Relaxed structures from a DFT study of interstitial Fe in BaTiO3 (R3m)

They can include metastable forms and reference structures, such as a clean host or a free molecule. Learned potentials proposed many of the starting structures, and made any amorphous part.

A periodic cell (Ba12FeO36Ti12, charge +4, net moment 4 μB), relaxed in HSE06:
61
Lattice="-5.6797 6.5584 -4.6628 2.8399 8.198 4.6628 5.6797 6.5584 -4.6628" pbc="T T T"
O -1.417 12.228 -6.968
O -2.845 9.735 -6.885
O 2.846 9.814 -6.924
O 1.404 12.253 -6.945
O -0.009 14.623 -6.848
Ti 0.044 13.06 -5.953
Ba 2.836 11.488 -4.668
O 2.843 6.482 -4.55
O -1.393 8.993 -4.586
O 1.397 9.021 -4.611
O 4.274 9.058 -4.556
O -0.014 11.396 -4.601
O 1.459 13.851 -4.572
O 2.789 16.297 -4.57
O -2.846 6.468 -4.536
O -4.277 9.032 -4.537
O -1.489 13.865 -4.545
Ba -0.035 15.904 -4.37
Ti -0.004 9.811 -3.69
Ti 5.673 9.855 -3.687
Ti 2.816 14.779 -3.603
Ti -2.843 5.003 -3.536
Ti 2.82 5.118 -3.402
Ba 5.671 13.504 -2.638
Ba 2.813 17.991 -2.37
O -1.407 5.735 -2.295
O 1.414 5.704 -2.324
O 0.004 8.132 -2.28
Ba -2.866 8.224 -2.331
Ba 2.851 8.248 -2.32
O -1.505 10.663 -2.255
O 1.499 10.664 -2.255
Ba -0.008 13.081 -2.333
O 4.292 15.621 -2.286
O 2.891 13.048 -2.245
O -2.895 13.056 -2.229
O -1.383 15.548 -2.187
O 1.403 15.521 -2.242
O 4.429 10.728 -2.1
O 6.937 10.726 -2.1
Ti -0.083 6.622 -1.314
Ti 5.662 16.492 -1.301
Ti -2.684 11.566 -1.215
Ti 2.677 11.56 -1.214
Ti -0.007 16.424 -1.237
Fe 5.688 11.477 -1.067
Ba -0.006 9.878 -0.056
Ba 2.842 14.782 -0.056
Ba 2.834 4.932 0.012
O -1.434 7.394 -0.011
O 1.445 7.416 0.02
O 4.426 12.188 -0.027
O 6.941 12.179 -0.025
O -1.45 12.28 0.047
O 1.446 12.284 0.044
O 0.006 4.876 0.085
O 2.88 9.764 0.1
Ti 2.805 8.201 1.039
Ba 2.852 11.451 2.299
O 1.381 9.069 2.403
Ba 2.823 8.233 4.62

A periodic cell (Ba12FeO36Ti12, charge +3, net moment 3 μB), relaxed in HSE06 with forces of up to 0.12 eV/Å left:
61
Lattice="-5.6797 6.5584 -4.6628 2.8399 8.198 4.6628 5.6797 6.5584 -4.6628" pbc="T T T"
Ba 0.07 9.848 -6.996
O -2.734 9.789 -6.941
O 1.314 12.358 -6.868
O 2.97 9.914 -6.793
Ti -0.085 13.06 -5.964
O 4.264 9.163 -4.706
Ba -2.835 11.425 -4.712
Ba 0.05 16.369 -4.712
O 2.902 6.598 -4.629
O -1.435 8.997 -4.566
O -0.133 11.472 -4.597
O 2.829 16.424 -4.584
O 1.439 18.908 -4.609
O -2.774 6.506 -4.55
O 1.311 9.084 -4.536
O 4.181 13.996 -4.547
O 1.404 14.073 -4.545
Ba 2.387 11.744 -4.368
Ti -0.059 9.771 -3.606
Ti 2.864 14.843 -3.628
Ti 5.84 9.733 -3.452
Ba 2.839 8.26 -2.398
Ba 5.648 13.065 -2.39
O 1.378 5.775 -2.264
O 4.256 5.781 -2.302
Ba -2.816 8.12 -2.303
O -0.046 8.133 -2.258
O 5.621 8.218 -2.336
O 7.079 10.651 -2.322
O -2.829 13.05 -2.272
Ba -0.02 13.131 -2.333
O -1.309 15.523 -2.266
O 4.326 15.651 -2.254
O -1.485 10.652 -2.233
O 1.412 10.687 -2.197
O 4.191 10.688 -2.25
O 2.827 13.088 -2.184
O 1.461 15.601 -2.2
O -1.432 5.591 -2.12
Ti -2.771 11.475 -1.282
Ti 2.852 11.468 -1.288
Ti 5.746 16.223 -1.258
Ti 0.139 16.347 -1.266
Ti 0.154 6.601 -1.243
Fe -1.41 4.09 -1.084
Ba -2.759 14.741 -0.058
O -0.132 4.837 -0.032
O 1.408 7.311 0.046
O 4.201 7.365 0.04
Ba 0.033 9.822 -0.019
O 4.393 12.341 0.05
Ba 2.901 14.715 -0.01
O 1.376 2.468 0.091
O 2.85 9.705 0.055
O -1.351 12.291 0.08
O 1.43 12.292 0.132
Ti 2.894 8.121 1.024
Ti 0.064 13.082 1.012
Ti 5.799 13.085 1.016
Ba 3.258 11.238 2.026
O 1.403 9.012 2.387

A periodic cell (Ba12FeO36Ti12, charge +2, net moment 2 μB), relaxed in HSE06 with forces of up to 0.12 eV/Å left:
61
Lattice="-5.6797 6.5584 -4.6628 2.8399 8.198 4.6628 5.6797 6.5584 -4.6628" pbc="T T T"
Ba -0.056 9.848 -6.952
O -2.856 9.793 -6.897
O -1.31 12.271 -6.86
O 0.073 14.708 -6.889
O 2.802 9.816 -6.822
O 1.448 12.326 -6.828
Ti 0.102 13.071 -5.901
Ba -2.785 11.464 -4.685
O 2.831 6.448 -4.568
Ba -0.004 6.56 -4.649
O 4.36 9.058 -4.569
Ba 2.869 11.447 -4.639
O -2.872 6.589 -4.537
O -1.353 9.033 -4.512
O 1.421 9.02 -4.489
O 0.046 11.432 -4.501
O 1.386 13.925 -4.518
O 4.139 13.997 -4.495
O 2.702 16.375 -4.533
Ti 0.046 9.803 -3.59
Ti 5.762 9.839 -3.617
Ti 2.753 14.712 -3.574
Ba 3.188 7.985 -2.577
Ba 5.644 13.175 -2.361
Ba -2.799 8.222 -2.302
O 7.075 10.704 -2.255
Ba -0.013 13.061 -2.282
O 1.386 5.74 -2.234
O -1.373 5.811 -2.212
O -1.54 10.726 -2.155
O 4.198 10.699 -2.222
O 2.776 13.064 -2.204
O -1.438 15.586 -2.241
O 1.334 15.578 -2.187
O 4.232 15.614 -2.16
O 0.076 8.236 -2.109
O 1.409 10.583 -2.096
Ti -2.947 11.478 -1.278
Ti -0.014 16.373 -1.269
Ti 5.659 16.391 -1.251
Ti 0.037 6.437 -1.237
Ti 2.91 11.498 -1.237
Fe 1.441 9.002 -1.028
Ba 5.655 9.794 -0.02
Ba -2.828 14.736 -0.014
O 1.413 2.519 0.099
O 0.026 4.942 0.081
O 4.192 7.4 0.142
O 1.42 7.453 0.063
O 2.759 9.791 0.074
O 4.24 12.26 0.098
O 7.02 12.29 0.087
O -1.455 12.422 0.16
O 1.321 12.364 0.161
Ba -0.431 10.076 0.28
Ti 5.657 13.024 1.044
Ti -0.016 13.198 1.08
Ti 2.908 8.12 1.165
Ba 2.78 11.438 2.313
O 2.77 6.573 2.402
O 1.332 9.054 2.457

A periodic cell (Ba12FeO36Ti12, charge +1, net moment 1 μB), relaxed in HSE06 with forces of up to 0.20 eV/Å left:
61
Lattice="-5.6797 6.5584 -4.6628 2.8399 8.198 4.6628 5.6797 6.5584 -4.6628" pbc="T T T"
O -2.783 9.804 -6.852
O 2.87 9.825 -6.926
O -1.43 12.298 -6.876
O 1.331 12.364 -6.849
Ti -0.063 13.071 -5.913
Ba -5.63 6.592 -4.655
Ba 2.807 11.519 -4.695
O 2.914 6.502 -4.566
O 1.365 9.051 -4.575
O 4.246 9.055 -4.599
O -0.046 11.435 -4.559
O 4.202 13.98 -4.599
O -2.754 6.606 -4.479
O -1.418 8.956 -4.471
O 1.43 13.986 -4.521
O 2.83 16.378 -4.526
O 1.457 18.886 -4.525
Ti 0.043 9.81 -3.583
Ti 5.598 9.87 -3.637
Ti 2.849 14.765 -3.614
Fe -1.316 7.34 -3.314
Ba 2.836 8.169 -2.364
Ba 5.705 13.113 -2.378
O -1.442 5.719 -2.254
O 1.442 10.671 -2.251
O 4.211 10.658 -2.256
O 2.87 13.039 -2.262
Ba 0.007 13.119 -2.349
O 4.371 15.604 -2.265
Ba 2.888 18.032 -2.338
O 1.353 5.783 -2.232
O 0.014 8.246 -2.238
O 5.586 8.181 -2.206
O -1.496 10.724 -2.197
O 7.094 10.771 -2.189
O -2.848 13.144 -2.222
O -1.327 15.602 -2.191
O 1.445 15.591 -2.195
Ba -3.2 8.414 -2.141
Ti 0.007 6.549 -1.265
Ti 2.84 11.414 -1.305
Ti -2.833 11.559 -1.267
Ti 0.068 16.377 -1.272
Ti 5.776 16.429 -1.318
Ba 3.154 14.597 -0.247
Ba 2.823 4.897 0.008
Ba -0.023 9.848 -0.029
Ba 5.645 9.857 0.018
O 1.324 2.53 0.148
O -0.049 4.916 0.08
O 1.445 7.413 0.099
O 4.206 7.396 0.123
O 2.847 9.819 0.084
O 1.416 12.334 0.076
O 4.37 12.291 0.106
O -1.353 12.38 0.105
Ti 2.828 8.19 1.038
Ti 0.079 13.092 1.059
Ti 5.777 13.096 1.062
Ba 2.914 11.485 2.298
O 1.442 9.076 2.416

A periodic cell (Ba12FeO36Ti12), relaxed in HSE06 with forces of up to 0.15 eV/Å left:
61
Lattice="-5.6797 6.5584 -4.6628 2.8399 8.198 4.6628 5.6797 6.5584 -4.6628" pbc="T T T"
O 2.83 9.843 -6.854
O -1.309 12.302 -6.926
O 1.44 12.328 -6.882
O 0.027 14.708 -6.903
O 1.39 17.123 -6.89
Ti 0.07 13.132 -5.95
Ba -2.539 11.29 -4.867
Ba 5.656 6.554 -4.66
O -2.821 6.514 -4.556
Ba -0.017 6.544 -4.63
O -4.262 9.011 -4.579
Ba 2.882 11.489 -4.625
O -1.449 13.935 -4.573
O 1.41 13.95 -4.575
O 2.79 16.351 -4.561
O 2.829 6.513 -4.501
O -1.298 8.967 -4.532
O 1.461 9.02 -4.493
O 4.329 9.073 -4.539
O 0.089 11.392 -4.544
O 4.168 13.978 -4.496
Ti 0.066 9.804 -3.562
Ti 5.765 9.817 -3.576
Ti 2.762 14.782 -3.617
Ba -2.776 8.182 -2.345
Ba 2.881 8.163 -2.317
Ba -0.003 13.059 -2.345
O 0.031 17.924 -2.263
Ba 2.852 18.018 -2.347
O -1.329 5.734 -2.162
O 1.434 5.721 -2.183
O 0.055 8.12 -2.157
O -1.444 10.648 -2.226
O 1.414 10.616 -2.178
O 4.175 10.67 -2.17
O 2.727 13.031 -2.169
O -2.79 13.167 -2.217
O 1.384 15.542 -2.232
O -1.378 15.559 -2.223
O 4.252 15.689 -2.175
Ba 5.331 13.296 -2.117
Ti -2.877 11.471 -1.314
Ti -0.005 16.307 -1.279
Ti 0.066 6.501 -1.234
Ti 2.782 11.409 -1.227
Ti 5.68 16.452 -1.231
Ba -0.022 9.793 0.028
Ba 5.635 9.843 -0.006
O 2.799 9.751 0.136
O -1.383 12.312 0.123
O 7.05 12.311 0.083
O 0.086 4.932 0.209
O 1.432 7.275 0.214
O 1.368 12.278 0.156
O 4.272 12.306 0.167
Ti 2.859 8.111 1.095
Ti -0.019 13.082 1.065
Ti 5.694 13.088 1.077
Fe 1.548 5.652 1.435
Ba 2.849 11.445 2.335
O 1.35 9.062 2.486

A periodic cell (Ba12FeO36Ti12, net moment 2 μB), relaxed in HSE06 with forces of up to 0.16 eV/Å left:
61
Lattice="-5.6797 6.5584 -4.6628 2.8399 8.198 4.6628 5.6797 6.5584 -4.6628" pbc="T T T"
O -2.788 9.748 -6.906
O -1.32 12.272 -6.904
O 1.436 12.318 -6.878
O 0.004 14.68 -6.909
O 1.348 17.061 -6.9
O 2.84 9.832 -6.845
Ti 0.078 13.119 -5.942
Ba -2.55 11.297 -4.869
O -2.833 6.524 -4.561
Ba -0.027 6.556 -4.622
O -4.276 9.013 -4.587
Ba 2.878 11.471 -4.622
O 1.411 13.936 -4.566
O 2.835 6.497 -4.5
O -1.324 8.987 -4.543
O 1.434 9.018 -4.496
O 4.294 9.024 -4.534
O 0.062 11.395 -4.54
O 4.183 13.959 -4.491
O 2.808 16.333 -4.53
Ti 0.049 9.803 -3.55
Ti 5.751 9.796 -3.575
Ti 2.776 14.758 -3.597
Ba -2.793 8.191 -2.338
Ba 2.867 8.165 -2.316
Ba -0.011 13.064 -2.335
Ba 2.882 17.999 -2.321
O -1.356 5.745 -2.197
O 1.424 5.725 -2.182
O 0.025 8.127 -2.185
O -1.434 10.641 -2.226
O 1.42 10.631 -2.18
O 4.177 10.683 -2.175
O 2.766 13.06 -2.165
O -2.763 13.234 -2.23
O 1.386 15.548 -2.23
O -1.372 15.59 -2.242
O 4.262 15.641 -2.153
Ba 5.355 13.289 -2.119
Ti 0.003 16.31 -1.276
Ti 0.039 6.512 -1.249
Ti -2.811 11.438 -1.192
Ti 2.791 11.407 -1.22
Ti 5.704 16.451 -1.216
Ba 0.005 9.788 0.045
Ba 5.653 9.841 -0.016
Ba 8.503 14.744 -0.008
O -0.01 4.882 0.124
O 1.419 7.385 0.127
O 4.223 7.387 0.079
O 2.823 9.8 0.129
O -1.373 12.312 0.144
O 7.066 12.301 0.089
O 1.377 12.293 0.152
O 4.291 12.313 0.161
Ti 2.877 8.135 1.091
Ti -0.002 13.095 1.073
Ti 5.705 13.085 1.086
Fe 1.531 5.659 1.375
Ba 2.854 11.454 2.343
O 1.349 9.059 2.484

A periodic cell (Ba12FeO36Ti12, charge -2), relaxed in HSE06:
61
Lattice="-5.6797 6.5584 -4.6628 2.8399 8.198 4.6628 5.6797 6.5584 -4.6628" pbc="T T T"
Ba 0.012 9.802 -6.931
O 2.835 9.863 -6.924
O 1.41 12.344 -6.874
O -1.33 12.49 -6.845
Ti 0.06 13.019 -5.756
O 2.831 6.699 -4.703
O 1.479 18.846 -4.721
O -2.846 6.52 -4.558
Ba -5.634 6.563 -4.621
Ba -0.047 6.564 -4.639
O -4.279 9.017 -4.562
O 1.37 9.082 -4.57
O 4.272 9.054 -4.613
Ba 2.856 11.448 -4.621
O -0.02 11.538 -4.607
O 1.422 13.992 -4.568
O 4.243 13.985 -4.575
Ba 0.01 16.339 -4.633
O 2.828 16.424 -4.609
O -1.413 9.034 -4.538
O -1.428 14.004 -4.535
Ba -2.828 11.472 -4.273
Ti -2.777 4.903 -3.471
Ti 0.022 9.72 -3.457
Ti 5.725 9.739 -3.43
Ti 2.826 14.706 -3.431
Ba 5.685 13.094 -2.453
Ba 0.004 3.262 -2.294
Ba 2.86 8.169 -2.293
O -0.038 8.282 -2.287
O 5.689 8.271 -2.296
O 7.052 10.643 -2.283
O 1.397 10.68 -2.264
O 4.212 10.665 -2.287
Ba 0.016 13.083 -2.282
O 2.83 13.107 -2.323
O 4.261 15.633 -2.266
Fe 2.823 4.789 -2.187
O -1.443 5.773 -2.248
O 1.312 5.955 -2.233
Ba -2.832 8.182 -2.243
O -1.43 10.702 -2.217
O 1.437 15.518 -2.211
O -1.443 15.551 -2.212
O 0.032 17.763 -2.226
Ti 2.838 11.387 -1.207
Ti 5.734 16.424 -1.237
Ti -0.011 6.51 -1.095
Ti -0.008 16.278 -1.109
Ti -2.746 11.436 -1.037
O 4.161 12.296 -0.068
O 0.011 4.966 0.015
Ba 0.022 9.819 0.032
O 2.844 9.856 0.032
O 1.409 7.422 0.101
O -1.446 12.305 0.096
O 1.376 12.317 0.097
Ti 5.661 13.152 0.586
Ti 2.898 8.161 1.187
O 2.84 6.601 2.383
O 1.395 9.103 2.393

A periodic cell (Ba12FeO36Ti12, charge -2), relaxed in HSE06 with forces of up to 0.14 eV/Å left:
61
Lattice="-5.6797 6.5584 -4.6628 2.8399 8.198 4.6628 5.6797 6.5584 -4.6628" pbc="T T T"
Ba -0.004 9.814 -6.917
O 2.812 9.802 -6.876
O 1.454 12.328 -6.853
O -1.193 12.472 -6.903
O 0.033 14.835 -6.937
Ti 0.121 13.023 -5.726
O 2.813 6.658 -4.715
O 1.459 18.843 -4.722
Ba -5.633 6.569 -4.631
O -2.871 6.628 -4.577
Ba -0.067 6.553 -4.628
O 4.266 9.028 -4.6
O 1.359 9.07 -4.57
Ba 2.867 11.431 -4.601
O 0.017 11.553 -4.589
O -1.42 13.986 -4.552
O 1.436 13.98 -4.582
Ba -0.004 16.349 -4.631
O 2.824 16.465 -4.632
O -1.402 9.074 -4.548
Ba -2.849 11.433 -4.234
Ti -2.799 4.907 -3.456
Ti 0.019 9.713 -3.459
Ti 5.723 9.726 -3.428
Ti 2.854 14.742 -3.428
Ba 5.687 13.096 -2.458
Ba 0.023 3.255 -2.313
O 1.239 5.912 -2.32
Ba -2.828 8.19 -2.256
Ba 2.852 8.186 -2.302
O -0.027 8.294 -2.288
O 4.205 10.637 -2.287
O 1.41 10.655 -2.262
O 7.042 10.659 -2.293
Ba 0.017 13.095 -2.257
O 4.245 15.606 -2.275
O -1.41 5.784 -2.211
O -1.436 10.71 -2.226
O 2.827 13.028 -2.246
O -1.438 15.57 -2.236
O 1.368 15.565 -2.174
O -0.013 17.849 -2.214
Fe 2.869 4.968 -2.108
Ti 2.829 11.423 -1.227
Ti -0.005 16.295 -1.155
Ti 5.74 16.418 -1.246
Ti -0.085 6.477 -1.101
Ti -2.748 11.422 -1.006
O 0.013 4.959 0.032
O -1.357 7.384 0.027
Ba 0.043 9.812 0.026
O 2.836 9.832 0.049
O 4.157 12.236 -0.028
O -1.499 12.288 0.047
O 1.372 2.484 0.104
O 1.473 7.407 0.087
O 1.365 12.296 0.081
Ti 5.641 13.136 0.601
Ti 2.892 8.13 1.143
O 2.827 6.639 2.361
O 1.376 9.086 2.389

A periodic cell (Ba12FeO36Ti12, charge -2, net moment 2 μB), relaxed in HSE06 with forces of up to 0.14 eV/Å left:
61
Lattice="-5.6797 6.5584 -4.6628 2.8399 8.198 4.6628 5.6797 6.5584 -4.6628" pbc="T T T"
O -2.868 9.789 -6.932
O 2.871 9.804 -6.897
O -1.399 12.273 -6.912
O 1.406 12.266 -6.939
O -0.003 14.669 -6.871
Ti 2.788 8.285 -5.854
Ti 0.048 13.056 -5.902
Ti -2.759 8.168 -5.778
Ba 0.02 6.572 -4.663
O -1.469 8.99 -4.666
O 1.5 8.973 -4.656
O 2.853 6.49 -4.577
O -2.882 6.623 -4.637
O -0.001 11.437 -4.614
Ba 2.845 11.481 -4.642
O 1.405 13.812 -4.621
O 2.832 16.396 -4.631
O 1.412 18.857 -4.562
O 4.302 9.05 -4.531
O -1.468 13.902 -4.547
Ba 0.04 16.013 -4.42
Ti 5.693 9.882 -3.562
Ti 0.002 9.86 -3.507
Ti 2.842 14.75 -3.512
Ba 5.693 13.436 -2.596
O -1.352 5.778 -2.282
O 1.42 5.762 -2.253
Ba -2.858 8.217 -2.309
O 0.032 8.195 -2.305
Ba 2.877 8.184 -2.303
O -1.514 10.681 -2.267
Ba -0.036 13.084 -2.286
O -1.446 15.548 -2.261
O 4.303 15.634 -2.274
Ba 2.813 18.021 -2.325
O 1.511 10.682 -2.228
O 4.303 10.692 -2.19
O 7 10.687 -2.183
O 2.87 13.071 -2.249
O 1.384 15.547 -2.222
Ti -0.037 6.596 -1.281
Ti -2.788 11.48 -1.159
Ti 2.821 11.503 -1.199
Fe 5.642 11.569 -1
O -1.37 7.38 -0.068
Ba 2.838 4.939 -0.002
O 1.463 7.448 0.035
Ba 0.007 9.877 -0.006
O -1.481 12.273 -0.005
O 1.41 12.302 0.049
O 1.374 2.514 0.133
O 0.002 4.898 0.089
O 2.87 9.813 0.092
O 4.218 12.331 0.11
Ti 2.852 8.216 1.145
Ti 5.676 13.115 1.123
Ti 0.025 13.114 1.152
Ba 2.882 11.449 2.346
O 2.776 6.539 2.388
O 1.43 9.06 2.399
Ba 2.836 8.204 4.64

A periodic cell (Ba12FeO36Ti12, charge +2, net moment 4 μB), relaxed in HSE06 with forces of up to 0.11 eV/Å left:
61
Lattice="-5.6797 6.5584 -4.6628 2.8399 8.198 4.6628 5.6797 6.5584 -4.6628" pbc="T T T"
O 2.847 9.833 -6.912
O -1.422 12.247 -6.938
O 1.389 12.25 -6.934
O -0.013 14.621 -6.852
O 1.386 17.23 -6.856
O -2.852 9.726 -6.849
Ti 0.011 13.034 -5.975
Ba 2.85 11.488 -4.675
O 4.217 13.968 -4.662
O -1.394 8.996 -4.561
O 1.4 9.034 -4.596
O 4.28 9.053 -4.567
O -0.015 11.396 -4.583
O 1.475 13.849 -4.557
O 2.796 16.302 -4.552
O -2.851 6.479 -4.531
O 2.845 6.522 -4.546
O -4.295 9.02 -4.54
O -1.492 13.858 -4.545
Ba -0.008 15.902 -4.352
Ti -0.004 9.809 -3.662
Ti 5.67 9.869 -3.658
Ti 2.837 14.75 -3.622
Ti 2.828 5.059 -3.517
Ba 5.675 13.543 -2.657
Ba 2.795 17.997 -2.381
O -1.381 5.741 -2.285
O 1.412 5.732 -2.29
O 0.009 8.145 -2.276
Ba -2.873 8.213 -2.335
Ba 2.861 8.243 -2.333
Ba -0.012 13.064 -2.326
O 4.291 15.646 -2.258
O -1.483 10.67 -2.241
O 1.474 10.674 -2.243
O 4.289 10.676 -2.199
O -2.88 13.063 -2.235
O 2.872 13.065 -2.244
O -1.396 15.54 -2.182
O 1.391 15.529 -2.202
Ti -0.03 6.575 -1.356
Ti -2.774 11.531 -1.264
Ti 2.752 11.533 -1.256
Ti 5.672 16.501 -1.287
Ti -0.011 16.404 -1.215
Fe 5.673 11.486 -1.089
Ba -0.005 9.876 -0.065
Ba 2.845 14.759 -0.056
Ba 2.826 4.913 -0.007
O 1.467 7.422 0.017
O 1.411 12.284 0.048
O 0.009 4.881 0.073
O 2.878 9.763 0.108
O -1.415 12.28 0.058
O 4.317 12.29 0.078
O 7.034 12.281 0.075
Ti 2.823 8.196 1.034
Ti -0.018 13.137 1.064
Ba 2.865 11.46 2.285
O 1.386 9.09 2.416
Ba 2.821 8.213 4.623

A periodic cell (Ba12FeO36Ti12, charge +4, net moment 4 μB), relaxed in DD-RSH-CAM:
61
Lattice="-5.6797 6.5584 -4.6628 2.8399 8.198 4.6628 5.6797 6.5584 -4.6628" pbc="T T T"
O -1.417 12.224 -6.969
O -2.845 9.73 -6.872
O 2.846 9.812 -6.927
O 1.402 12.245 -6.948
O -0.009 14.601 -6.84
Ti 0.045 13.042 -5.962
Ba 2.836 11.49 -4.674
O 4.245 13.951 -4.673
O -1.388 8.995 -4.585
O 1.395 9.026 -4.614
O 4.278 9.069 -4.553
O -0.013 11.389 -4.602
O 1.464 13.85 -4.57
O 2.792 16.285 -4.565
O -2.847 6.46 -4.531
O 2.844 6.485 -4.535
O -4.282 9.04 -4.53
O -1.498 13.868 -4.536
Ba -0.034 15.88 -4.367
Ti -0.003 9.806 -3.698
Ti 5.673 9.865 -3.693
Ti 2.818 14.772 -3.609
Ti -2.843 4.999 -3.539
Ti 2.822 5.125 -3.401
Ba 5.67 13.516 -2.652
Ba 2.811 17.981 -2.377
O -1.403 5.737 -2.298
O 1.414 5.708 -2.324
O 0.003 8.129 -2.283
Ba -2.866 8.221 -2.332
Ba 2.854 8.249 -2.318
O -1.515 10.67 -2.252
O 1.507 10.669 -2.252
Ba -0.009 13.081 -2.334
O 4.299 15.621 -2.282
O 2.886 13.047 -2.242
O -2.891 13.058 -2.225
O 1.398 15.525 -2.243
O -1.377 15.556 -2.184
O 4.428 10.734 -2.094
O 6.937 10.734 -2.096
Ti -0.081 6.617 -1.328
Ti 5.661 16.497 -1.305
Ti -2.685 11.574 -1.217
Ti 2.676 11.566 -1.214
Ti -0.003 16.423 -1.237
Fe 5.687 11.481 -1.06
Ba -0.007 9.876 -0.062
Ba 2.84 14.783 -0.063
Ba 2.836 4.936 0.011
O 1.445 7.421 0.025
O 4.427 12.196 -0.02
O 6.941 12.186 -0.019
O -1.449 12.279 0.042
O 1.445 12.283 0.039
O 0.006 4.875 0.079
O 2.877 9.756 0.107
Ti 2.803 8.199 1.038
Ba 2.853 11.446 2.295
O 1.373 9.07 2.41
Ba 2.826 8.24 4.614

A periodic cell (Ba12FeO36Ti12, charge +3, net moment 3 μB), relaxed in DD-RSH-CAM with forces of up to 0.15 eV/Å left:
61
Lattice="-5.6797 6.5584 -4.6628 2.8399 8.198 4.6628 5.6797 6.5584 -4.6628" pbc="T T T"
Ba 0.076 9.854 -6.996
O -2.733 9.779 -6.936
O 1.294 12.367 -6.854
O 2.982 9.906 -6.791
Ti -0.106 13.072 -5.973
O 4.272 9.158 -4.707
Ba -2.839 11.422 -4.718
Ba 0.047 16.37 -4.712
O 2.908 6.595 -4.638
O -1.438 8.996 -4.567
O -0.139 11.469 -4.593
O 2.83 16.429 -4.585
O 1.441 18.912 -4.611
O -2.763 6.493 -4.546
O 1.294 9.093 -4.525
O 4.172 14.006 -4.539
O 1.413 14.084 -4.532
Ba 2.372 11.756 -4.372
Ti -0.074 9.775 -3.607
Ti 2.863 14.857 -3.626
Ti 5.839 9.731 -3.453
Ba 2.83 8.27 -2.408
Ba 5.64 13.06 -2.397
O 1.373 5.782 -2.262
O 4.249 5.782 -2.309
Ba -2.819 8.113 -2.303
O -0.051 8.127 -2.254
O 5.614 8.217 -2.333
O 7.078 10.649 -2.319
O -2.829 13.043 -2.276
Ba -0.028 13.137 -2.333
O -1.294 15.531 -2.259
O 4.337 15.657 -2.253
O -1.493 10.651 -2.234
O 1.418 10.696 -2.196
O 4.185 10.689 -2.24
O 2.828 13.077 -2.182
O 1.472 15.604 -2.199
O -1.427 5.585 -2.113
Ti -2.781 11.469 -1.288
Ti 2.847 11.471 -1.29
Ti 5.759 16.22 -1.267
Ti 0.151 16.349 -1.269
Ti 0.152 6.599 -1.247
Fe -1.408 4.087 -1.077
Ba -2.745 14.737 -0.066
O -0.129 4.828 -0.029
O 1.409 7.312 0.042
O 4.195 7.362 0.038
Ba 0.03 9.824 -0.028
Ba 2.906 14.717 -0.016
O 1.373 2.467 0.107
O 2.849 9.694 0.064
O -1.337 12.294 0.083
O 1.438 12.288 0.132
O 4.402 12.345 0.06
Ti 2.88 8.11 1.014
Ti 0.078 13.075 1.006
Ti 5.808 13.096 1.005
Ba 3.271 11.232 2.021
O 1.405 9.004 2.384

A periodic cell (Ba12FeO36Ti12), relaxed in DD-RSH-CAM with forces of up to 0.18 eV/Å left:
61
Lattice="-5.6797 6.5584 -4.6628 2.8399 8.198 4.6628 5.6797 6.5584 -4.6628" pbc="T T T"
O -1.301 12.311 -6.918
O 1.44 12.333 -6.885
O 0.031 14.703 -6.901
O 1.369 17.123 -6.873
O 2.829 9.849 -6.849
Ti 0.079 13.135 -5.958
Ba -2.539 11.29 -4.872
O -2.815 6.509 -4.558
Ba -0.015 6.538 -4.628
O -4.26 9.008 -4.563
Ba 2.888 11.49 -4.632
O -1.456 13.939 -4.557
O 1.406 13.947 -4.578
O 2.779 16.347 -4.567
O 2.834 6.502 -4.499
O -1.284 8.972 -4.526
O 1.464 9.02 -4.493
O 4.332 9.072 -4.534
O 0.088 11.381 -4.535
O 4.156 13.979 -4.478
Ti 0.087 9.797 -3.569
Ti 5.77 9.815 -3.585
Ti 2.75 14.79 -3.625
Ba 2.857 18.02 -2.365
Ba -2.759 8.169 -2.343
Ba 2.89 8.169 -2.324
Ba -0.003 13.06 -2.34
O 0.027 17.911 -2.255
O -1.314 5.737 -2.155
O 1.438 5.722 -2.184
O 0.065 8.117 -2.152
O 1.403 10.613 -2.173
O -1.461 10.656 -2.228
O 4.156 10.678 -2.164
O 2.724 13.02 -2.165
O -2.806 13.181 -2.199
O 1.379 15.542 -2.233
O -1.374 15.56 -2.22
O 4.254 15.692 -2.165
Ba 5.33 13.299 -2.118
Ti -2.872 11.467 -1.341
Ti -0.007 16.303 -1.284
Ti 0.081 6.5 -1.239
Ti 2.769 11.407 -1.229
Ti 5.679 16.465 -1.236
Ba -0.037 9.796 0.035
Ba 5.628 9.844 -0.016
Ba 8.495 14.753 -0.007
O 2.793 9.745 0.141
O -1.376 12.323 0.121
O 7.043 12.311 0.089
O 0.087 4.912 0.192
O 1.447 7.288 0.2
O 1.367 12.277 0.159
O 4.281 12.304 0.17
Ti 2.859 8.113 1.091
Ti -0.018 13.081 1.063
Ti 5.691 13.089 1.07
Fe 1.551 5.646 1.429
Ba 2.844 11.442 2.335
O 1.337 9.072 2.492
